r2SCAN gives KLa2TaO6 in C2/m a volume of 16 Å³ per atom.
r2SCAN gives Ba2PuO2(PO4)2 in C2/m a volume of 16 Å³ per atom.
r2SCAN gives V3ZnC in Cmcm a volume of 12 Å³ per atom.
r2SCAN gives Y2Pd3PtAl2 in P3m1 a volume of 19 Å³ per atom.
r2SCAN+rVV10 predicts that Ca2SnBi5 in Imm2 has a volume of 30 Å³ per atom.
r2SCAN gives Zr2Cr4Ge3C3 in C2/c a volume of 13 Å³ per atom.
r2SCAN predicts that TbTiSi in P4/nmm has a volume of 21 Å³ per atom. In experiments on TbTiSi (P4/nmm), the volume is 20.44 Å³/atom (diffraction).
r2SCAN gives La2CeCuS5 in Cmc21 a volume of 23 Å³ per atom.
r2SCAN gives Au3GaBi2 in Imm2 a volume of 22 Å³ per atom.
r2SCAN+rVV10 predicts that LaPd4Bi4 in I4/m has a volume of 25 Å³ per atom.
r2SCAN predicts that InRhF6 in R-3 has a volume of 13 Å³ per atom.
r2SCAN gives Pd4CuGaAs in P4/mmm a volume of 15 Å³ per atom.
r2SCAN+rVV10 predicts that Li2CeI8 in C2/m has a volume of 45 Å³ per atom.
r2SCAN gives CsU2O4F5 in Cmcm a volume of 19 Å³ per atom. Measurements on it find a volume of 18.56 Å³/atom (293 K, diffraction).
r2SCAN gives Ba2PdPtAu6 in C2/m a volume of 24 Å³ per atom.
r2SCAN+U gives Ra3CaU2O9 in P-3m1 a volume of 17 Å³ per atom.